| formula | space group | case | method | remark | result | experimental value |
|---|---|---|---|---|---|---|
| scacchite (manganous chloride) | R$\bar{3}$m | - | GGA-PBEsol | - | lattice constant a 3.613 Å; lattice constant c 18.751 Å | a = 3.711 Å (hexagonal) |
| orthorhombic dinickel silicide | Pnma | - | BEEF-vdW | - | volume 11.2 Å³ per atom | volume 10.87 Å³/atom (diffraction) |
| Tl3VS4 | I-43m | - | AM05 | - | lattice constant a 7.526 Å | a = 7.497 Å (cubic) |
| orthorhombic SnGaKSe$_{4}$ | I222 | - | rVV10 | - | volume 31.3 Å³ per atom | - |
| LaPd2As2 | I4/mmm | - | r²SCAN | - | lattice constant a 4.338 Å; lattice constant c 10.406 Å | - |
| tetragonal AlNaGe | P4/nmm | - | HSEsol | - | lattice constant a 4.137 Å; lattice constant c 7.323 Å | a = 4.163, c = 7.415 Å (anti-PbFCl type, tetragonal, XRD) |
| γ-copper monobromide | - | geometry: r2SCAN | an optimally tuned hybrid with spin-orbit coupling | - | theoretical band gap 2.93 eV | band gap 3.07 eV (zinc blende, 0 K, direct) |
| monoclinic BiBa$_{6}$B$_{3}$S$_{12}$ | P2$_{1}$/c | - | r²SCAN | - | lattice constant a 12.995 Å; lattice constant b 21.236 Å; lattice constant c 8.482 Å; cell angle β 101.84 degrees | - |
| hexagonal Ga$_{3}$Ce$_{3}$Ge$_{2}$O$_{10}$S$_{3}$ | P$\bar{6}$2c | - | revPBE+D3 | - | spin moment of Ce 0.93 μB | - |
| strontianite (SrCO3) | Pnma | - | optB88-vdW | - | elastic constant C33 105 GPa; elastic constant C44 37.2 GPa; elastic constant C66 27.0 GPa | - |
| monoclinic SrHI$_{3}$O$_{9}$ | P2$_{1}$/c | - | r²SCAN | - | volume 15.0 Å³ per atom | - |
| β-cadmium tellurite | - | - | r²SCAN | - | lattice constant a 7.491 Å; lattice constant b 14.557 Å; lattice constant c 11.071 Å | a = 7.458, b = 14.522, c = 11.046 Å (293 K, diffraction, on the paper's own axes) |
| ScAu2 | I4/mmm | - | rev-vdW-DF2 | - | lattice constant a 3.539 Å; lattice constant c 8.755 Å | a = 3.508, c = 8.725 Å (MoSi2 type) |
| GaF3 | R-3c | - | PBE0 | - | theoretical band gap 8.29 eV | band gap 9.8 eV |
| NdScO3 | Pnma | - | RPBE | - | formation energy -3.27 eV per atom | - |
| LaCuOTe | P4/nmm | - | HSE06+D3 | - | volume 19.3 Å³ per atom | - |
| sulvanite VCu$_{3}$S$_{4}$ | - | - | GGA-PBEsol | the highest of several | LO phonon at Γ 457 cm⁻¹ | - |
| monoclinic copper germanium sulphide | - | - | r²SCAN+rVV10 | - | lattice constant a 6.396 Å; lattice constant b 11.168 Å; lattice constant c 6.415 Å; cell angle β 109.03 degrees | a = 6.439, b = 11.316, c = 6.416 Å (powder XRD, on the paper's own axes) |
| BaMn2P2 | I4/mmm | - | MS2 | - | isotropic shear modulus 38.0 GPa; isotropic Young's modulus 92.8 GPa; isotropic Poisson's ratio 0.221; elastic constant C11 122 GPa; elastic constant C12 16.8 GPa; elastic constant C13 31.8 GPa | - |
| monoclinic V$_{2}$Ba$_{2}$Te$_{2}$O$_{11}$ | P2$_{1}$/m | - | GGA-PBE | - | lattice constant a 7.658 Å; lattice constant b 7.771 Å; lattice constant c 9.750 Å; cell angle β 93.98 degrees | - |
| monoclinic Ga$_{2}$BaSi$_{2}$O$_{8}$ | C2/c | - | PBE0 | - | electronic permittivity 2.60 | - |
| Au | Fm-3m | - | r²SCANh | - | lattice constant a 4.119 Å | a = 4.07 Å (fcc, 298 K) |
| rock-salt CaSe | Fm-3m | on the r2SCAN+rVV10 structure | DD-r²SCANH with spin-orbit coupling | - | theoretical band gap 3.48 eV | band gap 3.85 eV (NaCl type, single crystal, 2 K, indirect, X conduction band to Gamma valence band) |
| orthorhombic LaGaO3 | Pnma | - | MS2 | - | theoretical least direct gap 3.99 eV | band gap 4.4 eV (orthorhombic perovskite) |